First-principles data

- Hf2C [P-3m1]: HSEsol V/N 16 Å³ per atom
- wolframite-type FeVO₄: DFT-r2SCAN V/N 10 Å³ per atom [lab value: FeVO4 (Cmcm): volume = 11.86 Å³/atom (diffraction)]